DFT results

r2SCAN+rVV10 run on MoOCl2 (C2/m, No. 12) finished: lattice parameter a = 12.844 Å, b lattice parameter = 3.756 Å, cell length c = 6.517 Å, β angle = 105.48 °; vs expt.: a = 12.721, b = 3.755, c = 6.524 Å (monoclinic NbOCl2-type layered, on the paper's own axes)
revPBE+D3 run on half-Heusler TiNiSn finished: single-crystal elastic constant C33 = 250 GPa, single-crystal elastic constant C44 = 73.0 GPa, single-crystal elastic constant C66 = 73.0 GPa
PBE0 run on Pb2(VO)3(SeO3)5 (Pnma, No. 62) finished: m_spin(V) = 0.70 Bohr magnetons
vdW-DF3-opt2 run on CuV2S4 (Fd-3m) finished: lattice parameter a = 9.759 Å; vs expt.: a = 9.8 Å (cubic spinel)
HSE06 run on tetragonal scheelite BiVO4 finished: computed smallest valence-to-conduction band separation at the same k-point = 3.49 eV
r²SCAN run on BiTeCl (P6_3mc, No. 186) finished: atomic volume = 34.6 Å3/atom
r²SCAN run on Ni31Si12 (P321, No. 150) finished: bulk modulus B = 223 GPa
AM05 run on LaIn3 (Pm-3m, No. 221) finished: atomic volume = 26.1 Å3/atom